Task: estimate the r2SCAN+U result for Rb2NaMnO4 [P21/m] (remark: the magnetic order is undecided).
Answer: largest site-resolved magnetic moment 1.54 μB, magnetization 0.17 T and min(E$_{non}$-FM) − E$_{FM}$ 0.0 meV per magnetic atom

Q: What does r2SCAN meta-GGA give for Rb7Ba2Ni [C2/m]?
A: The largest site-resolved magnetic moment is 0.37 μB, the magnetization is 0.01 T, the unsigned degree of spin polarisation at E$_F$ is 2 % and the min(E$_{non}$-FM) − E$_{FM}$ is 4 meV per magnetic atom.

Q: What does r2SCAN+rVV10 give for Rh2MnSb [I4/mmm]?
A: The largest site-resolved magnetic moment is 3.95 μB, the magnetization is 0.86 T, the unsigned degree of spin polarisation at E$_F$ is 4 % and the min(E$_{non}$-FM) − E$_{FM}$ is 17 meV per magnetic atom.

Q: What does r2SCAN meta-GGA give for BaMn$_3$CuP$_3$ [#65]?
A: The largest site-resolved magnetic moment is 3.72 μB and the magnetization is 0.00 T.

Q: What does r2SCAN+rVV10 give for NaYCu$_2$O$_4$ [#123]?
A: The largest site-resolved magnetic moment is 0.48 μB, the magnetization is 0.00 T and the min(E$_{non}$-FM) − E$_{FM}$ is -41.3 meV per magnetic atom.

Q: What does r2SCAN+U give for CsCoO$_2$ [#43]?
A: The largest site-resolved magnetic moment is 2.70 μB, the magnetization is 0.00 T and the min(E$_{non}$-FM) − E$_{FM}$ is -292.7 meV per magnetic atom.
In the lab, CsCoO2 (Cmce) shows an ordered moment of 2.628 μB (for Co, 300 K, neutron powder diffraction).

Task: estimate the r2SCAN+U result for sodium hexafluoronickelate(III) [#11].
Answer: largest site-resolved magnetic moment 0.92 μB, magnetization 0.00 T and min(E$_{non}$-FM) − E$_{FM}$ -33.8 meV per magnetic atom

Q: What does r2SCAN meta-GGA give for LaMnGa [P-62m] (remark: the magnetic order is undecided)?
A: The largest site-resolved magnetic moment is 4.21 μB, the magnetization is 0.00 T, the unsigned degree of spin polarisation at E$_F$ is 0.0 % and the min(E$_{non}$-FM) − E$_{FM}$ is -152.6 meV per magnetic atom.

Task: estimate the r2SCAN+U result for FeVSiO$_5$ [#15].
Answer: largest site-resolved magnetic moment 3.99 μB, magnetization 0.39 T and min(E$_{non}$-FM) − E$_{FM}$ -134 meV per magnetic atom

Q: What does r2SCAN+rVV10 give for Sr2CoSnO6 [R-3]?
A: The largest site-resolved magnetic moment is 0.86 μB, the magnetization is 0.00 T and the min(E$_{non}$-FM) − E$_{FM}$ is -4.4 meV per magnetic atom.

Task: estimate the r2SCAN+U result for nickel sesquioxide [#167].
Answer: largest site-resolved magnetic moment 2.07 μB and magnetization 1.45 T

Task: estimate the r2SCAN meta-GGA result for HfCo$_2$Be [#225].
Answer: largest site-resolved magnetic moment 0.80 μB, magnetization 0.00 T, unsigned degree of spin polarisation at E$_F$ 0.0 % and min(E$_{non}$-FM) − E$_{FM}$ -7 meV per magnetic atom